{"formula": "CoPtGeSi", "sg": "#4", "xc": "PBEsol", "lattice constant a [Å]": 4.484, "lattice constant b [Å]": 4.441, "lattice constant c [Å]": 5.504, "density [g/cm³]": 10.78, "mean distance to the nearest neighbour [Å]": 2.353, "β of the conventional cell [°]": 94.61}
{"formula": "ordered Ga₀.₅Al₀.₅Sb₀.₂₅As₀.₇₅", "sg": "#5", "xc": "PBEsol", "lattice constant a [Å]": 8.189, "lattice constant b [Å]": 11.58, "lattice constant c [Å]": 4.090}
{"formula": "zirconium molybdenum sulfide ZrMoS₄", "sg": "#59", "case": "Lu_Zr center, site fraction 1/4", "xc": "PBE+D3(BJ)", "lattice constant a [Å]": 3.340, "lattice constant b [Å]": 11.64, "lattice constant c [Å]": 5.913, "mean distance from the doped site to its 6 nearest neighbours [Å]": 2.602, "change in volume per atom [%]": 0.653}
{"formula": "W-Mn-Sn compound WMn₂Sn", "sg": "#225", "xc": "PBE", "lattice constant a [Å]": 6.094, "observed": "a = 6.317 Å (diffraction)"}
{"formula": "SnSb", "case": "(100) film, about 15 Å thick", "xc": "PBEsol", "lattice constant a [Å]": 3.134, "lattice constant b [Å]": 5.948, "mean distance to the nearest neighbour [Å]": 3.029, "height between the outermost atoms [Å]": 12.10}
{"formula": "MoSSe", "sg": "#164", "case": "biaxially strained by -3% in the ordered crystal's own (0001) plane", "xc": "PBE+D3(BJ)", "lattice constant a [Å]": 3.115, "lattice constant c [Å]": 12.57}
{"formula": "cadmium zinc vanadium oxide CdZnV₂O₇", "sg": "#5", "xc": "PBE", "lattice constant a [Å]": 7.030, "lattice constant b [Å]": 8.785, "lattice constant c [Å]": 4.988, "density [g/cm³]": 4.364, "mean distance to the nearest neighbour [Å]": 1.793, "β of the conventional cell [°]": 104.6}
{"formula": "sodium copper oxide NaCuO", "sg": "#139", "xc": "PBEsol", "lattice constant a [Å]": 8.750, "lattice constant c [Å]": 4.691, "observed": "a = 8.87, c = 4.67 Å (diffraction)"}
{"formula": "ordered In₀.₂₅Ga₀.₇₅Se₀.₅S₀.₅", "sg": "#156", "case": "Ge_In center, site fraction 1/4", "xc": "PBE+D3(BJ)", "lattice constant a [Å]": 3.752, "lattice constant c [Å]": 15.93, "mean distance from the doped site to its 4 nearest neighbours [Å]": 2.462, "change in volume per atom [%]": -0.537}
{"formula": "Rh-Pt compound RhPt₂", "sg": "#164", "case": "Au_Rh center, +1.5% biaxial strain in the (0001) plane (cubic {111}), 1 in 9 substituted", "xc": "PBE", "lattice constant a [Å]": 2.819, "lattice constant c [Å]": 6.730, "mean distance from the doped site to its 12 nearest neighbours [Å]": 2.816, "change in volume per atom [%]": 0.652}
{"formula": "Hf₂CN", "sg": "#166", "case": "Zr_Hf center (next to 3 C and 3 N), 25% Zr doping", "xc": "PBEsol", "lattice constant a [Å]": 3.234, "lattice constant c [Å]": 31.60, "mean distance from the doped site to its 6 nearest neighbours [Å]": 2.311, "change in volume per atom [%]": 1.100}
{"formula": "PbCdSSe", "sg": "#160", "case": "In_Pb center, site fraction 1/7", "xc": "PBEsol", "lattice constant a [Å]": 4.053, "lattice constant c [Å]": 19.81, "mean distance from the doped site to its 6 nearest neighbours [Å]": 2.894, "change in volume per atom [%]": -1.085}
{"formula": "PdPt₅GeSi₅", "sg": "#99", "xc": "r2SCAN", "lattice constant a [Å]": 3.448, "lattice constant c [Å]": 14.87}
{"formula": "La-Cu compound LaCu₂", "sg": "#191", "xc": "PBEsol", "lattice constant a [Å]": 4.267, "lattice constant c [Å]": 3.744, "observed": "a = 4.346, c = 3.807 Å (diffraction)"}
{"formula": "InGa2P3", "sg": "P3m1", "xc": "r2SCAN", "lattice constant a [Å]": 3.957, "lattice constant c [Å]": 9.731}
{"formula": "ordered ZnSn₀.₅Ge₀.₅O₃", "sg": "#146", "case": "Si_Ge center, site fraction 1/4", "xc": "PBE", "lattice constant a [Å]": 5.199, "lattice constant c [Å]": 13.69, "mean distance from the doped site to its 6 nearest neighbours [Å]": 1.850, "change in volume per atom [%]": -1.442}